formula & space group & case & functional & atomic volume [A^3/atom] & experiment \\
\hline
cubic Cs2 F6 Ga1 Rb1 & Fm-3m & - & SevenNet-l3i5 (machine-learned potential) & 20.3 & - \\
monoclinic vanadium diphosphide & C2/m & - & SG4 & 13.1 & - \\
trigonal cadmium bromide & P3m1 & - & DFT (LDA) & 27.4 & - \\
trigonal As3 Ga4 In2 Sb3 & P3m1 & - & DFT-PBEsol & 27.4 & - \\
monoclinic ordered BBr0.5I2.5 & Pm & 4 GPa & PET-OMat-S+D3(BJ) (machine-learned potential) & 28.8 & - \\
triclinic ordered KAlSe0.5S1.5 & P1 & - & DFT-PBEsol & 30.7 & - \\
CsTaO3 & Pm-3m & - & DFT (LDA) & 13.4 & - \\
tetragonal copper indium telluride & I-42d & - & hybrid DFT (HSE06) & 30.6 & volume 29.33 Å³/atom (diffraction) \\